β-CdP2 [P4_32_12, No. 96]
functional: PBE+D3
volume: 22.9 Å³/atom
experiment: volume 23.04 Å³/atom (diffraction)

rutile F2Mn [P4_2/mnm, No. 136]
functional: r2SCAN+U, with HSE06's ε∞
remark: the highest of several in any direction
LO phonon at Γ: 495 cm⁻¹

tetragonal GeLi2PbS4 [I-42m, No. 121], at the r²SCAN equilibrium geometry
functional: QSGW with the vertex
computed band gap: 3.80 eV
experiment: band gap 2.41 eV

monoclinic ClKO3
functional: HSEsol
computed band gap: 7.29 eV
experiment: band gap 8.0 eV (reflection and photoemission yield spectra)

CHf2Sn MAX phase
functional: SCAN
elastic constant C33: 272 GPa
elastic constant C44: 107 GPa
elastic constant C66: 93.5 GPa

Pd [Fm-3m]
functional: revTPSS
magnetic moment: 0.32 μB/atom

wurtzite-stannite Cu2MgS4Si
functional: revTPSS
formation energy: -0.66 eV/atom

monoclinic KS4SiYb [P2_1, No. 4]
functional: r2SCAN+D3
lattice constant a: 6.347 Å
lattice constant b: 6.558 Å
lattice constant c: 8.418 Å
cell angle β: 107.77 degrees
experiment: a = 6.316, b = 6.557, c = 8.571 Å (single crystal, 298 K, single-crystal X-ray diffraction, on the paper's own axes)

NiPS3 [C2/m]
functional: optB86b-vdW
volume: 18.1 Å³/atom

wolframite-type MgMoO4
functional: PBE+U
static dielectric constant: 16.1
experiment: MgMoO4 (C2/m): static permittivity 7 (polycrystal, microwave measurement)

neodymium orthoferrite (FeNdO3)
functional: BLYP
remark: 4f moments left out
spin moment of Fe: 3.56 μB
experiment: ordered moment 4.57 μB (for Fe, 43 K)

CsCl-type CdTm
functional: optB86b-vdW
elastic constant C33: 86.0 GPa
elastic constant C44: 48.6 GPa
elastic constant C66: 48.6 GPa

ZnTe [F-43m]
functional: r2SCAN+D4
isotropic shear modulus: 25.5 GPa
isotropic Young's modulus: 65.5 GPa
isotropic Poisson's ratio: 0.287
elastic constant C11: 73.2 GPa
elastic constant C12: 40.5 GPa
elastic constant C13: 40.5 GPa
experiment: shear modulus 23.5 GPa, Young's modulus 61.3 GPa (bulk sample, nanoindentation), Poisson's ratio 0.3, C11 71.3 GPa (cubic), C12 40.9 GPa (cubic)

wolframite-type InNbO4
functional: SCAN
isotropic shear modulus: 70.0 GPa
isotropic Young's modulus: 186 GPa
isotropic Poisson's ratio: 0.327
elastic constant C11: 275 GPa
elastic constant C12: 152 GPa
elastic constant C13: 151 GPa

hexagonal PbSe2Ta [P-6m2, No. 187]
functional: r2SCAN0
magnetic moment: 0.05 μB/atom

rhombohedral As3Sn4 [R-3m, No. 166]
functional: r2SCAN
formation energy: -0.05 eV/atom